Simulation summary

According to HSEsol, B2 TiRu (-1.5% strain applied along the [111] axis) has a volume of 13.8 Å³/atom. Measurements on unstrained TiRu (Pm-3m) find a volume of 14.47 Å³/atom (diffraction).

According to PBEsol, Ta3TiV2Pt2 (I4mm, tetragonal) has a volume of 15.6 Å³/atom.

At the PBEsol level, LaW2SiGeC (P4mm, tetragonal) shows a volume of 16.3 Å³/atom.

According to r2SCAN, MnIrPt6 (I4/mmm, tetragonal) ((001) plane strained biaxially by -1.2%) has a volume of 14.8 Å³/atom.

According to rVV10, C3H2F6O4S2 (P21) (at 2 GPa) has a volume of 11.1 Å³/atom. In the lab, C3H2F6O4S2 (P21) at ambient pressure shows a volume of 13.13 Å³/atom (294 K, diffraction).

At the r2SCAN level, Pb2HfTiO6 (P4/mmm) (P4/mmm order with 33% unlike pairs) shows a volume of 13.2 Å³/atom.

According to r2SCAN, Ta2Ni2GeSi (Pmc21, orthorhombic) has a volume of 13.6 Å³/atom.

According to PET-MAD-S 1.6+D3(BJ) (machine-learned potential), C3H9ClSn (P21/m) has a volume of 11.8 Å³/atom.